{"compound": "YAl2", "space_group": "Fd-3m", "method": "r²SCAN", "G (polycrystalline average) [GPa]": 68.7, "polycrystalline elastic modulus E [GPa]": 163, "elastic constant C11 [GPa]": 190, "elastic constant C33 [GPa]": 190, "elastic constant C44 [GPa]": 63.1, "elastic constant C66 [GPa]": 63.1, "observed": "C11 = 171 GPa"}
{"compound": "bcc tantalum", "method": "AM05", "G (polycrystalline average) [GPa]": 68.4, "polycrystalline elastic modulus E [GPa]": 185, "isotropic Poisson ratio ν": 0.353, "elastic constant C11 [GPa]": 283, "elastic constant C12 [GPa]": 172, "elastic constant C13 [GPa]": 172, "observed": "shear modulus = 66.4 GPa, Young's modulus = 185 GPa (bcc, 293 K), Poisson's ratio = 0.341 (300 K), C11 = 260.9 GPa (single crystal, 300 K), C12 = 154.46 GPa (cubic, single crystal, 298 K)"}
{"compound": "spinel cadmium chromium selenide", "method": "GGA-PBE", "G (polycrystalline average) [GPa]": 25.3, "polycrystalline elastic modulus E [GPa]": 67.3, "isotropic Poisson ratio ν": 0.331, "elastic constant C11 [GPa]": 89.1, "elastic constant C12 [GPa]": 54.9, "elastic constant C13 [GPa]": 54.9}
{"compound": "ferroselite (iron diselenide)", "method": "MS2", "G (polycrystalline average) [GPa]": 100, "polycrystalline elastic modulus E [GPa]": 234, "isotropic Poisson ratio ν": 0.171, "elastic constant C11 [GPa]": 249, "elastic constant C12 [GPa]": 38.3, "elastic constant C13 [GPa]": 75.9}
{"compound": "hcp gadolinium", "space_group": "#194", "method": "AM05", "G (polycrystalline average) [GPa]": 24.0, "polycrystalline elastic modulus E [GPa]": 58.7, "isotropic Poisson ratio ν": 0.226, "elastic constant C11 [GPa]": 71.7, "elastic constant C12 [GPa]": 23.3, "elastic constant C13 [GPa]": 14.4, "observed": "shear modulus = 22.3 GPa, Young's modulus = 55.8 GPa (α, close-packed hexagonal, 300 K), Poisson's ratio = 0.259 (hcp, 300 K), C11 = 66.7 GPa (hcp, single crystal, 298 K), C12 = 25.59 GPa (single crystal, 300 K), C13 = 21.32 GPa (hexagonal, single crystal, 298 K)"}
{"compound": "tetragonal titanium beryllide", "method": "PBE0", "G (polycrystalline average) [GPa]": 152, "polycrystalline elastic modulus E [GPa]": 329, "isotropic Poisson ratio ν": 0.0842, "elastic constant C11 [GPa]": 379, "elastic constant C12 [GPa]": -0.8, "elastic constant C13 [GPa]": 20.7, "observed": "shear modulus = 128 GPa (D2b), Young's modulus = 294.9 GPa (polycrystal, nanoindentation), Poisson's ratio = 0.099 (D2b)"}
{"compound": "YAB (YAl3(BO3)4)", "space_group": "R32", "method": "BEEF-vdW", "G (polycrystalline average) [GPa]": 84.1, "polycrystalline elastic modulus E [GPa]": 219, "isotropic Poisson ratio ν": 0.302, "elastic constant C11 [GPa]": 375, "elastic constant C12 [GPa]": 194, "elastic constant C13 [GPa]": 85.0, "observed": "C11 = 404.7 GPa (295 K, ultrasonic pulse-echo), C12 = 211.4 GPa (295 K, ultrasonic pulse-echo), C13 = 97.5 GPa (295 K, ultrasonic pulse-echo)"}
{"compound": "calcium oxide (CaO)", "method": "GGA-PBEsol", "G (polycrystalline average) [GPa]": 80.1, "polycrystalline elastic modulus E [GPa]": 195, "isotropic Poisson ratio ν": 0.218, "elastic constant C11 [GPa]": 228, "elastic constant C12 [GPa]": 59.1, "elastic constant C13 [GPa]": 59.1, "observed": "shear modulus = 81.2 GPa (lime, 298 K, isotropic average), Young's modulus = 200 GPa (ceramic), Poisson's ratio = 0.223 (rock salt, 273 K, Hill average of single-crystal constants, ultrasonic pulse), C11 = 223 GPa (NaCl type, single crystal, 298 K), C12 = 60 GPa"}
{"compound": "Co3Al2Si3O12 garnet", "method": "LAK", "G (polycrystalline average) [GPa]": 95.1, "polycrystalline elastic modulus E [GPa]": 244, "isotropic Poisson ratio ν": 0.281, "elastic constant C11 [GPa]": 318, "elastic constant C12 [GPa]": 119, "elastic constant C13 [GPa]": 119}
{"compound": "calcite (calcium carbonate)", "method": "rVV10", "G (polycrystalline average) [GPa]": 32.9, "polycrystalline elastic modulus E [GPa]": 87.3, "isotropic Poisson ratio ν": 0.324, "elastic constant C11 [GPa]": 160, "elastic constant C12 [GPa]": 65.8, "elastic constant C13 [GPa]": 61.2, "observed": "shear modulus = 32 GPa (295 K, Voigt-Reuss-Hill average of measured elastic constants), Young's modulus = 88.3 GPa (polycrystal, pressed powder compact, 8 um particles, extrapolated to zero porosity, beam bending), Poisson's ratio = 0.32 (calcite, isotropic polycrystalline average), C11 = 149.4 GPa (Brillouin spectroscopy), C12 = 57.9 GPa (Brillouin spectroscopy), C13 = 53.4 GPa (calcite, single crystal, 298 K)"}
{"compound": "stibnite antimony trisulfide", "method": "GGA-PBEsol", "G (polycrystalline average) [GPa]": 17.7, "polycrystalline elastic modulus E [GPa]": 44.4, "isotropic Poisson ratio ν": 0.254, "elastic constant C11 [GPa]": 32.1, "elastic constant C12 [GPa]": 17.1, "elastic constant C13 [GPa]": 13.8}
{"compound": "Ca2N", "space_group": "R-3m", "method": "DFT-LDA", "G (polycrystalline average) [GPa]": 16.8, "polycrystalline elastic modulus E [GPa]": 44.1, "isotropic Poisson ratio ν": 0.312, "elastic constant C11 [GPa]": 112, "elastic constant C12 [GPa]": 31.7, "elastic constant C13 [GPa]": 7.3}
{"compound": "gamma-nickel orthosilicate", "method": "r²SCAN0", "G (polycrystalline average) [GPa]": 120, "polycrystalline elastic modulus E [GPa]": 307, "isotropic Poisson ratio ν": 0.286, "elastic constant C11 [GPa]": 400, "elastic constant C12 [GPa]": 158, "elastic constant C13 [GPa]": 158, "observed": "shear modulus = 106 GPa (spinel, single crystal, 298 K), C11 = 366 GPa (single crystal, 293 K, Brillouin spectroscopy), C12 = 155 GPa (single crystal, 293 K, Brillouin spectroscopy); Ni2SiO4 (olivine, Pnma): Poisson's ratio = 0.29 (single crystal, 298 K, Hill average of single-crystal constants, Brillouin scattering)"}
{"compound": "zinc telluride (ZnTe)", "method": "vdW-DF-cx", "G (polycrystalline average) [GPa]": 22.9, "polycrystalline elastic modulus E [GPa]": 59.2, "isotropic Poisson ratio ν": 0.296, "elastic constant C11 [GPa]": 67.8, "elastic constant C12 [GPa]": 38.7, "elastic constant C13 [GPa]": 38.7, "observed": "shear modulus = 23.5 GPa, Young's modulus = 61.1 GPa, Poisson's ratio = 0.3, C11 = 71.34 GPa (cubic, single crystal, 298 K), C12 = 40.7 GPa (300 K)"}
{"compound": "sodium chloride (NaCl)", "method": "PBE0", "G (polycrystalline average) [GPa]": 15.4, "polycrystalline elastic modulus E [GPa]": 38.3, "isotropic Poisson ratio ν": 0.246, "elastic constant C11 [GPa]": 51.2, "elastic constant C12 [GPa]": 12.1, "elastic constant C13 [GPa]": 12.1, "observed": "shear modulus = 14.5 GPa (rocksalt), Young's modulus = 38 GPa (cubic, polycrystal, 293 K), Poisson's ratio = 0.26 (rocksalt), C11 = 49.1 GPa (cubic, single crystal, 298 K, adiabatic), C12 = 12.6 GPa (single crystal)"}
{"compound": "europium(II) fluoride (EuF2)", "space_group": "#225", "method": "rev-vdW-DF2", "G (polycrystalline average) [GPa]": 30.4, "polycrystalline elastic modulus E [GPa]": 79.9, "isotropic Poisson ratio ν": 0.315, "elastic constant C11 [GPa]": 115, "elastic constant C12 [GPa]": 50.4, "elastic constant C13 [GPa]": 50.4, "observed": "shear modulus = 30.81 GPa (fluorite, 300 K, Hill average, ultrasonic pulse), Poisson's ratio = 0.294 (fluorite, 300 K, Hill average, ultrasonic pulse), C11 = 107.4 GPa (fluorite, single crystal, 300 K, ultrasonic), C12 = 50.1 GPa (fluorite, single crystal, 77 K, ultrasonic)"}
{"compound": "gamma-germanium nitride", "space_group": "#227", "method": "BLYP", "G (polycrystalline average) [GPa]": 147, "polycrystalline elastic modulus E [GPa]": 349, "isotropic Poisson ratio ν": 0.186, "elastic constant C11 [GPa]": 308, "elastic constant C12 [GPa]": 124, "elastic constant C13 [GPa]": 124, "observed": "shear modulus = 141 GPa (γ, spinel, nanoindentation)"}
{"compound": "hedenbergite (CaFeSi2O6)", "method": "HSE", "G (polycrystalline average) [GPa]": 47.7, "polycrystalline elastic modulus E [GPa]": 125, "isotropic Poisson ratio ν": 0.307, "elastic constant C11 [GPa]": 198, "elastic constant C12 [GPa]": 79.1, "elastic constant C13 [GPa]": 61.8, "observed": "shear modulus = 61 GPa (hedenbergite, single crystal, 298 K, isotropic average)"}
{"compound": "chromium gallium carbide (Cr2GaC)", "space_group": "#194", "method": "GGA-PBEsol", "G (polycrystalline average) [GPa]": 129, "polycrystalline elastic modulus E [GPa]": 317, "isotropic Poisson ratio ν": 0.227, "elastic constant C11 [GPa]": 343, "elastic constant C12 [GPa]": 81.0, "elastic constant C13 [GPa]": 135}
{"compound": "cubic nickel disulfide", "method": "optB88-vdW", "G (polycrystalline average) [GPa]": 49.1, "polycrystalline elastic modulus E [GPa]": 126, "isotropic Poisson ratio ν": 0.283, "elastic constant C11 [GPa]": 152, "elastic constant C12 [GPa]": 69.1, "elastic constant C13 [GPa]": 69.1}
{"compound": "rutile zinc fluoride", "method": "BEEF-vdW", "G (polycrystalline average) [GPa]": 32.8, "polycrystalline elastic modulus E [GPa]": 87.6, "isotropic Poisson ratio ν": 0.335, "elastic constant C11 [GPa]": 104, "elastic constant C12 [GPa]": 72.9, "elastic constant C13 [GPa]": 74.5, "observed": "shear modulus = 39.33 GPa (rutile, 298 K, Hill average of single-crystal constants, ultrasonic pulse), Poisson's ratio = 0.341 (rutile, 298 K, Hill average of single-crystal constants, ultrasonic pulse), C11 = 125.5 GPa, C12 = 91.8 GPa, C13 = 83 GPa"}
{"compound": "Y-124 (Y124)", "method": "r²SCANh", "G (polycrystalline average) [GPa]": 48.1, "polycrystalline elastic modulus E [GPa]": 127, "isotropic Poisson ratio ν": 0.321, "elastic constant C11 [GPa]": 295, "elastic constant C12 [GPa]": 74.0, "elastic constant C13 [GPa]": 112}
{"compound": "ferroelectric LiNbO3", "space_group": "R3c", "method": "revPBE+D3", "G (polycrystalline average) [GPa]": 63.1, "polycrystalline elastic modulus E [GPa]": 160, "isotropic Poisson ratio ν": 0.268, "elastic constant C11 [GPa]": 203, "elastic constant C12 [GPa]": 66.6, "elastic constant C13 [GPa]": 68.0, "observed": "shear modulus = 66.86 GPa (trigonal, single crystal, 298 K, Hill average of single-crystal constants, adiabatic, ultrasonic pulse), Young's modulus = 170 GPa, Poisson's ratio = 0.25, C11 = 203 GPa (trigonal, 298 K), C12 = 55 GPa (single crystal, 298 K), C13 = 74.9 GPa (single crystal, congruent composition)"}
{"compound": "NaCl-type barium sulfide", "method": "RPBE", "G (polycrystalline average) [GPa]": 22.6, "polycrystalline elastic modulus E [GPa]": 56.4, "isotropic Poisson ratio ν": 0.246, "elastic constant C11 [GPa]": 76.4, "elastic constant C12 [GPa]": 17.3, "elastic constant C13 [GPa]": 17.3}